Simulation summary

r2SCAN gives V2Co3 (I4/mmm) a lowest optical phonon at the zone centre (negative if imaginary) of 107.7 cm⁻¹.
HISS predicts that BaCoAsO6 (P312) (remark: doubtful) has a hole mass (harmonic mean over directions) of 1.623 m_e.
vdW-DF-C09 gives NiCu2Al (F-43m) a calculated band gap of 0.0 eV.
PET-OMat-S (machine-learned potential) predicts that HfZr2RuN4 (I4/mmm) has a shear modulus (Hill average) of 104.6 GPa, a Young's modulus (Hill average) of 274.5 GPa, an elastic constant C11 of 443.4 GPa, an elastic constant C12 of 126.9 GPa, an elastic constant C13 of 146.6 GPa and an elastic constant C33 of 463.6 GPa.
SCAN gives FeB-type TiSi ((100)-plane biaxial strain: +1.6%) a density of states within about 0.2 eV of the Fermi level of 0.283 states/eV per atom, an energy relative to the unstrained cell of 7.056 meV/atom and a mean in-plane stress, positive in tension of 4.916 GPa.
PBEsol gives Pt2CoNi (C2/m) a lowest optical phonon at the zone centre (negative if imaginary) of 119.8 cm⁻¹.
HSE06 predicts that ScAgCuIn (F-43m) ((001)-plane biaxial strain: +2%) has a volume of 18 Å³/atom.
In experiments on CsAgCl2 (Cmcm), the volume is 29.84 Å³/atom (diffraction). r2SCAN predicts that tetragonal CsAgCl2 has a volume of 32 Å³/atom.
r2SCAN+SOC gives Hf4ZrCu (P4/mmm) a formation energy of 0.0 eV/atom.
rVV10 gives VNO5 (P4/nmm) a bulk modulus of 87 GPa.
r2SCAN predicts that AuSn2Bi3 (Cc) has a calculated band gap of 0.0 eV.
PET-OMat-S (machine-learned potential) predicts that ScIr2In (P4/mmm) has an elastic constant C44 of 86.71 GPa, a Poisson's ratio (Hill average) of 0.320, a longitudinal speed of sound in a polycrystal of 4.478 km/s, a transverse speed of sound in a polycrystal of 2.304 km/s and an elastic Debye temperature of 299.6 K.
r2SCAN gives Au4SiP (R-3m) a calculated band gap of 0.0 eV.
r2SCAN predicts that Sc4In2CN (P-3m1) has a volume of 18 Å³/atom.
MACE-MPA-0 (machine-learned potential) gives Sr2Cu2MgO2S2 (I4/mmm) a formation energy of -1.8 eV/atom.
r2SCAN predicts that RhCu3Al4 (P4/mmm) has a density of states within about 0.2 eV of the Fermi level of 0.310 states/eV per atom.
BEEF-vdW gives GeSi6C (R3m) a calculated band gap of 0.0 eV.
r2SCAN predicts that TiRuGe (P-62m) has a formation energy of -0.7 eV/atom.
PBEsol predicts that Cu2InAlTe4 (I-42m) has a bulk modulus of 55 GPa.
vdW-DF3-opt2 gives Pb2HgSn3S6 (C2/m) (remark: doubtful: it includes the strain energy of another functional's geometry) a formation energy of -0.5 eV/atom.
PBEsol gives Nb2V4N3 (C2) (remark: without LO-TO splitting) a highest zone-center phonon frequency of 719 cm-1.
PBEsol gives Ni3Pb (P63/mmc) an elastic constant C33 of 289.5 GPa, an elastic constant C44 of 51.64 GPa, a Poisson's ratio (Hill average) of 0.338, a longitudinal speed of sound in a polycrystal of 4.502 km/s, a transverse speed of sound in a polycrystal of 2.229 km/s and an elastic Debye temperature of 315.4 K.
PBEsol predicts that LuCu4In (F-43m) ((001) in-plane biaxial strain of +3.6%, no out-of-plane cell relaxation) has a calculated band gap of 0.0 eV.
r2SCAN predicts that LaCeNi2O6 (R32) (remark: doubtful: the cells may be in different spin or electronic states, so their differences needn't come from the stated change) has a highest zone-centre vibration of the computed cell of 574.7 cm⁻¹.
PET-OMat-S (machine-learned potential) predicts that Hf2V3Ni (R-3m) has an elastic constant C44 of 68.29 GPa, a Poisson's ratio (Hill average) of 0.327, a longitudinal speed of sound in a polycrystal of 4.655 km/s, a transverse speed of sound in a polycrystal of 2.361 km/s and an elastic Debye temperature of 314.4 K.
PBEsol predicts that Li3Cu (Fm-3m) has a lowest optical phonon at the zone centre (negative if imaginary) of 175.5 cm⁻¹.
LDA gives W2InSi3 (P4mm) a volume of 15 Å³/atom.
HSE06 predicts that MgAu2SiSe4 (Pmn21) has an elastic Debye temperature of 122.3 K.
r2SCAN+rVV10 predicts that WMo2Se2Te4 (P3m1) ((0001)-plane biaxial strain: -1%) has an energy relative to the unstrained cell of 2.768 meV/atom and a mean in-plane stress, positive in tension of -1.826 GPa.
WC predicts that Ba2STe (P4/mmm) (remark: doubtful: it includes the strain energy of another functional's geometry) has an energy relative to the R-3m structure of 61.31 meV/atom.
HSE12+SOC predicts that BaMgSe2 (P63/mmc) has a lowest optical phonon at the zone centre (negative if imaginary) of 47.28 cm⁻¹.
PET-OMat-S (machine-learned potential) gives SrMoF6 (R-3) an elastic constant C44 of 39.99 GPa, a Poisson's ratio (Hill average) of 0.333, a longitudinal speed of sound in a polycrystal of 4.957 km/s, a transverse speed of sound in a polycrystal of 2.479 km/s and an elastic Debye temperature of 297.1 K.